Simulation summary

potassium hexachlorotantalate(IV) (Fm-3m, #225) by r²SCAN -> volume per atom 27 A^3/atom; vs experiment: volume = 27.72 Å³/atom (293 K, diffraction)
Sr2NiO3Br (P4/nmm, #129) by GGA-PBEsol (remark: without LO-TO splitting) -> highest optical phonon frequency at Γ 570 cm-1
NaPuCO5 (P6_3/mmc, #194) by PBEsol+SOC -> maximum spin magnetic moment on a single atom 2.973 μB, magnitude of the largest atomic orbital magnetic moment 2.135 μB
In6N4PAs (P3m1, #156) by vdW-DF-C09 -> formation energy per atom 0.0 eV atom⁻¹
Hf3RuC2N2 (R-3m, #166) by GGA-PBEsol -> volume per atom 11 A^3/atom
Au2AlBSe4 (I-4, #82) by vdW-DF2 -> theoretical bandgap energy 0.0 eV
wurtzite gallium(III) antimonide (P6_3mc, #186) by revTPSS -> volume per atom 29 A^3/atom
VRh6In (P4/mmm, #123) by r²SCAN+rVV10 -> mean density of states in a window of roughly ±0.2 eV centred on E_F 0.904 states/eV per atom
Zr2WTi2C5 (R-3m, #166) by BEEF-vdW -> mean density of states in a window of roughly ±0.4 eV centred on E_F 0.260 states/eV per atom
ordered Cd0.25Mg0.75Te (Pmm2, #25) by GGA-PBEsol -> real refractive index (193 nm) 1.337, extinction coefficient at 193 nm 2.365, long-wavelength index of refraction (isotropic average) 2.495
Ca3SiO (Imma, #74), +1% uniaxial strain along [010], other dimensions held by HSE -> mean nearest-neighbour (NN) spacing 2.516 Å, minimum first-shell distance around Si 3.100 Å, distance from Si to its farthest first-shell neighbor 3.577 Å
ruthenium(VIII) oxide (I-42m, #121) by GW (G₀W₀@HSE06) -> theoretical smallest valence-to-conduction band gap at the same k-point 6.155 eV
Mo3S4Se2 (Cm, #8), at 4 GPa by r²SCAN+rVV10 -> theoretical bandgap energy 0.7 eV
Pb3STeSe (C2/m), -1.2% biaxial strain in the (100) plane by r²SCANh -> volume per atom 30 A^3/atom
MnPd5As (P4/mmm), spins 120° spiral by DFT-LDA -> theoretical bandgap energy 0.0 eV
C44H34N2O6 (P-1, #2) by r²SCANh -> theoretical bandgap energy 1.4 eV
W2Pb2S5Se3 (P3m1), at 2 GPa by HSE -> theoretical bandgap energy 0.0 eV
CaCuAs (P4/nmm, #129) by PET-MAD-S 1.6 (machine-learned potential) -> volume per atom 19 A^3/atom
MgIn2SiTeSe3 (Cm, #8) by DFT-LDA (remark: doubtful: it includes the strain energy of another functional's geometry) -> formation energy per atom -0.5 eV atom⁻¹
LiICl2 (P63/mmc), at 1 GPa by GGA-PBEsol -> volume per atom 25 A^3/atom
ZrAu2Al (Fm-3m, #225) by LDA (VWN)+SOC (remark: doubtful) -> average Fermi velocity 6.575 10⁵ m/s
Mn2Cu9Sb (P4/mmm, #123), at 4.5 GPa by GGA-PBEsol -> theoretical bandgap energy 0.0 eV
lutetium(III) sulfide (Pnma, #62), on the lattice of Bi2S3 by HSE06+D3(BJ) -> theoretical smallest valence-to-conduction band gap at the same k-point 2.743 eV
CrV2NbN4 (R3m, #160) by r²SCAN -> lattice parameter along the a axis 3.001 Å, c-axis length 29.20 Å, ρ 6.623 g/cm^3, mean nearest-neighbour (NN) spacing 2.095 Å
ruthenium oxide (C2/m, #12), +0.5% biaxial strain in the (001) plane by GGA-PBEsol -> mean density of states in a window of roughly ±0.2 eV centred on E_F 0.539 states/eV per atom, E_strained − E_unstrained 0.340 meV atom⁻¹, mean in-plane stress (negative in compression) 1.088 GPa
SnGe12Si (R3m, #160) by r²SCAN -> volume per atom 23 A^3/atom
HfNbW2Si2 (Amm2, #38) by r²SCAN -> mean density of states in a window of roughly ±0.2 eV centred on E_F 0.408 states/eV per atom
Co3GaAl2In (C2/m, #12), -1.5% biaxial strain in the (001) plane by GGA-PBEsol -> mean density of states in a window of roughly ±0.2 eV centred on E_F 0.538 states/eV per atom, electron spin polarization in an energy window around E_F 1.82 %, maximum spin magnetic moment on a single atom 0.300 μB, E_strained − E_unstrained 6.497 meV atom⁻¹, mean in-plane stress (negative in compression) -5.066 GPa
SnSi6C3Ge4 (Cm, #8) by GGA-PBEsol -> reflectance (589 nm) 54.71 %, extinction coefficient at 193 nm 2.418
Na2LiRhH6 (P-3m1, #164) by GGA-PBEsol -> elastic stiffness coefficient c33 67.78 GPa, elastic stiffness coefficient c44 5.84 GPa, ν_H 0.215, polycrystalline longitudinal sound velocity 4.054 km s⁻¹, transverse elastic wave velocity in the polycrystal 2.444 km s⁻¹, θ_D from elastic constants 357.6 K
ordered Mg0.125Zn0.875O (Cm, #8) by rigid-ion Morse (force field) -> volume per atom 12 A^3/atom
TiPdAl (P6_3/mmc, #194) by optB88-vdW -> formation energy per atom -0.7 eV atom⁻¹